Task: estimate the LAK result for PbFCl-type bismuth oxybromide.
Answer: onset of strong absorption (10 per μm) 4.099 eV, reflectance at 589 nm 18.10 %, refractive index at 589 nm 2.481, extinction coefficient at 589 nm 0.000, refractive index at 193 nm 2.090 and extinction coefficient at 193 nm 2.122
When BiOBr (layered BiOBr, P4/nmm) is measured, the refractive index is 2.2 (nanostructure, at 1550 nm, in the basal plane, spectral ellipsometry).

Task: estimate the AM05 result for CuAg3Hg2Si2S8 (P1) (at 1.5 GPa).
Answer: mean electron mass 0.19 m_e

Q: What does DFT-PBEsol give for La2AsTe (Cmme, No. 67)?
A: The energy of formation is -1.60 eV/atom.

Task: estimate the PET-OMat-S (machine-learned potential) result for ZrMo5 (Cmmm, No. 65).
Answer: bulk modulus 210 GPa

Q: What does mBEEF give for Al3BNP3 (Cm) (-1% biaxial strain in the (010) plane)?
A: The median energy of the optical transitions is 5.585 eV.

Task: estimate the DFT-HSE06 result for SrCoAl2 (P21/m, No. 11).
Answer: calculated band gap 0.00 eV

Task: estimate the DFT-PBEsol result for ordered La2S0.5Se2.5 (Immm, No. 71).
Answer: mean electron mass 0.44 m_e

Q: What does DFT-PBEsol give for AlB2-type HfB2 (P6/mmm) (+2% uniaxial strain along [0001])?
A: The density of states within about 0.2 eV of the Fermi level is 0.101 states/eV per atom, the energy relative to the unstrained cell is 5.019 meV/atom and the uniaxial stress, positive in tension is 8.414 GPa.

Q: What does DFT-r2SCAN give for Si5Ge6C (Pm, No. 6) (at p = 3 GPa)?
A: The lattice constant a is 6.534 Å, the lattice constant b is 3.780 Å, the lattice constant c is 9.248 Å, the density is 4.276 g/cm³, the mean distance to the nearest neighbour is 2.221 Å and the shortest distance from C to its first shell of neighbours is 1.949 Å.

Task: estimate the DFT-r2SCAN result for MgCdHg2Se4 (P-1, No. 2).
Answer: volume 26.9 Å³/atom

Q: What does HSE06+D3(BJ) give for C10H8P3O6V (C2, No. 5) (remark: doubtful)?
A: The hole mass (harmonic mean over directions) is 4.210 m_e.

Q: What does DFT-PBEsol give for Sc2CrNi9 (P4/mmm, No. 123) (uniaxially strained by +1% along [001])?
A: The net moment is 0.07 μB/atom.